First-principles data

According to r2SCANh, tetragonal nickel tantalate in P4<sub>2</sub>/mnm, no. 136 (DFT+U geometry obtained with the r2SCAN functional) has a theoretical least direct gap of 4.21 eV.
At the G0W0 from r2SCAN, plus r2SCAN's shift by spin-orbit coupling level, wurtz-stannite GaCd<sub>2</sub>AgS<sub>4</sub> (geometry: r2SCAN) shows a theoretical least direct gap of 2.40 eV. In the lab, it shows a band gap of 2.15 eV (300 K).